First-principles data

Within MS0, ordered Mg<sub>0.4</sub>Cd<sub>0.6</sub>Te (space group R3m, No. 160) (-2% biaxial strain parallel to (10-10)) is found to have a calculated E<sub>gap</sub> of 1.42 eV. Experiment gives Mg0.4Cd0.6Te (alloy, F-43m) a band gap of 2.35 eV (film, 5 K).
Within r2SCAN, YIr<sub>2</sub>Sn (space group I4/mmm, No. 139) is found to have a crystal density of 13.53 g/cm3, a mean distance to the closest neighbouring atom of 2.886 Å, an a-axis lattice constant of 4.435 Å, a length of lattice vector c of 7.387 Å and an average nearest-neighbor distance at the 14-coordinate Ir site of 3.073 Å.
W<sub>2</sub>Al<sub>3</sub> (space group P4/m, No. 83) was studied in r2SCAN, where its density of electronic states g(E) within roughly 0.2 eV on either side of the Fermi level equals 0.576 states/eV per atom.
NaAg<sub>2</sub>BiBr<sub>3</sub>Cl<sub>3</sub> (space group P1, No. 1) was studied in PBEsol, where its ε<sub>s</sub> equals 12.7.